Simulation summary

Compound; Space group; Case; Functional; Remark; Result; experiment
rhombohedral Hf₂WAl₃; R3̄m; -; PBEsol; -; "average DOS within approximately ±0.4 eV of the Fermi level 0.631 states/eV per atom; Voigt–Reuss–Hill shear modulus 98.30 GPa; E_Hill 242.4 GPa; C11 268.8 GPa; C12 85.50 GPa; C13 91.57 GPa"; -
tetragonal Be₄CdTe₅; I4̄m2; (100) slab, film 6.1 angstroms in thickness; HISS+SOC; -; ionization energy 5.4 eV; -
tetragonal Ba₅Bi₂O₂; P4/mmm; neutral Ba vacancy (VBa) (14-fold site), 36-site supercell; r²SCAN; -; "mean outward NN displacement Δr around the defect 0.218 Å; largest displacement of a host atom 0.218 Å"; -
hexagonal SrPt₄B; P6/mmm; -; rMS-RPBEl; -; average DOS within approximately ±0.4 eV of the Fermi level 0.523 states/eV per atom; -
orthorhombic Sb₄SeTe₅; Imm2; (100) slab, film 8.7 angstroms in thickness; SCAN+rVV10; doubtful: it includes the strain energy of another functional's geometry; surface energy 0.3 J m-2; -
tetragonal TaNbSi₂P₂; P4mm; -; mTASK; -; average DOS within approximately ±0.4 eV of the Fermi level 0.187 states/eV per atom; -
scheelite-type scandium vanadate; -; Cr-on-vanadium substitution (Cr_V), substituted fraction x = 1/4; r2SCAN+rVV10; -; "net spin magnetization integrated over the cell 1 μB; maximum spin magnetic moment on a single atom 0.838 μB"; -
tetragonal MgTl₂SiSe₄; I4̄2m; -; AM05; -; calculated energy gap 0.7 eV; -
monoclinic La₂Ti₂SiO₉; C2/m; -; DD-r2SCANH; -; "calculated width of the largest electronic gap close to EF 4.831 eV; calculated occupied-unoccupied gap 4.831 eV"; -
tetragonal MgLaZn₂In; I4̄m2; Ge-on-In substitution (GeIn), substituted fraction x = 1/5; HSE06; -; average DOS within approximately ±0.4 eV of the Fermi level 0.401 states/eV per atom; -
Sc2RhGeSi; C2/m; (010) surface, 8.0 Å film; r²SCAN; -; workfunction 4.1 eV; -
Mn2FeB2; P4/mbm; (101) surface, 6.4 Å film; PBEsol; -; "average DOS within approximately ±0.2 eV of the Fermi level 0.806 states/eV per atom; spin polarization P close to the Fermi level 15.94 %; maximum spin magnetic moment on a single atom 2.949 μB"; -
trigonal Ba₃ZrFe₂O₉; P3̄m1; -; r²SCAN; -; "a-axis lattice constant 5.686 Å; c-axis length 6.972 Å"; -
Y2Pt; Pnma; Ni substituting for Pt, 1 in 8; r2SCAN+SOC; -; average DOS within approximately ±0.4 eV of the Fermi level 0.890 states/eV per atom; -
hexagonal InGaS₃; P6₁; Si-on-Ga substitution (SiGa), substituted fraction x = 1/6; r2SCAN+rVV10+SOC; -; "calculated width of the largest electronic gap close to EF 2.208 eV; calculated occupied-unoccupied gap 0.000 eV"; undoped InGaS3 (P61): band gap 2.73 eV (imaging spectroscopic ellipsometry)
monoclinic HgZn₂Te₃; Cc; (010) slab, film 13.2 angstroms in thickness; r2SCAN+SOC; doubtful: it includes the strain energy of another functional's geometry; surface energy 0.2 J m-2; -
hexagonal In₂TeSe; P6₃mc; sheet, thickness 1 layer; vdW-DF2; doubtful; ionization energy 6.2 eV; -
orthorhombic Ba₂AgZn₃; Fmmm; neutral Zn self-interstitial (Znᵢ), pure-element reservoirs, 24-atom supercell; PBEsol; -; defect formation energy 1.0 eV; -
monoclinic La₅Pt₂; C2/c; (001) slab, film 7.2 angstroms in thickness; r²SCAN; -; average DOS within approximately ±0.2 eV of the Fermi level 1.118 states/eV per atom; -
RbNaMgO2; C2/c; -; PBEsol; -; enthalpy of formation -1.8 eV atom⁻¹; -
orthorhombic SrCaHgAs₂; Cmc2₁; (010) slab, film 17.0 angstroms in thickness; HSE06; -; electron affinity 2.2 eV; -
orthorhombic Ag₅Al; Cmmm; (010) slab, film 12.1 angstroms in thickness; PET-MAD-S 1.6 (machine-learned potential); -; surface energy 1.0 J m-2; -
monoclinic BiSb₂GaTe₆; Cm; -; r2SCAN+D3(BJ)-ATM; -; calculated Eg (direct) 0.498 eV; -
tetragonal Pd₂AuCu₉; P4/mmm; Pt-on-Cu substitution (PtCu) (site 2 of 4), substituted fraction x = 1/36; r²SCAN; -; substitutional energy -0.1 eV; -
orthorhombic Cd₂Zn₂SSe₃; Amm2; neutral Cd vacancy (VCd), 32-site supercell; r²SCAN; -; "mean outward NN displacement Δr around the defect -0.133 Å; largest displacement of a host atom 0.216 Å"; -
hexagonal LiSrP; P6₃/mmc; (112̄0) slab, film 6.5 angstroms in thickness; GW (G0W0@r2SCAN); -; calculated Eg (direct) 1.775 eV; -
monoclinic Nb₂MoSe₆; C2/m; sheet, thickness 1 layer; r2SCAN+D3(BJ); -; workfunction 5.4 eV; -
WCo8; I4/mmm; (001) surface, 7.0 Å film; HSE06; doubtful: it includes the strain energy of another functional's geometry; surface energy 2.0 J m-2; -
antiperovskite Sr₃SnO; Pm3̄m; Ca-on-Sr substitution (CaSr), substituted fraction x = 1/24; r2SCAN+SOC; doubtful: it includes the strain energy of another functional's geometry; substitutional energy 0.0 eV; -
MgSn3O4; -; neutral Mg vacancy in a sheet, 32-atom cell; LAK; doubtful; ionization energy 5.4 eV; -
tetragonal MgZnTe₂; I4̄2d; (110) slab, film 6.7 angstroms in thickness; HSE06; -; electron affinity 3.3 eV; -
Ca2Zn3Al; Cm; -; PBEsol; without LO-TO splitting; highest-frequency Γ mode without LO–TO splitting 275 cm^-1; -